Simulation summary

Experiment gives Ca3Ni7B2 (R-3m) a volume of 13.71 Å³/atom (diffraction). Within r2SCAN meta-GGA, Ca3Ni7B2 (space group P63/mmc) is found to have a cell volume per atom of 13 Å^3/atom.

the SrAg9Al2 (310) surface (space group I41/amd) was studied in r2SCAN meta-GGA, where its surface formation energy equals 0.9 J m⁻².

V2OF5 (space group P1) was studied in r2SCAN+U, where its calculated E_g^dir equals 1.41 eV.

Within r2SCAN meta-GGA, ordered V3Sn0.5Si0.5 (space group Pm-3) is found to have a D_calc of 6.75 g/cc, a formation energy ΔE_cp relative to the most competing phases of 48 meV per atom, an energy of cohesion of 4.77 eV/atom and an electronic density of states at the Fermi level N(E_F) of 1.05 per eV per atom.

When FeTiO3 (R-3) is measured, the density is 4.75 g/cm³ (298 K). Within r2SCAN+U, FeTiO3 (space group Cc) is found to have a D_calc of 4.78 g/cc and a formation energy ΔE_cp relative to the most competing phases of 25 meV per atom.

Within an optimally tuned hybrid (PBE-based), GaSe2 (space group P-1) is found to have a tuned percentage of short-range HF exchange of 31.5 % and a Wannier function spread (tuning orbital) of 2.14 Å².

the CuAuSn (114) surface (space group I4/mmm) was studied in r2SCAN+rVV10, where its surface formation energy equals 1.1 J m⁻².

The (120) surface of ZrCl4 (space group P2/c) was studied in r2SCAN+rVV10, where its surface formation energy equals 0.1 J m⁻².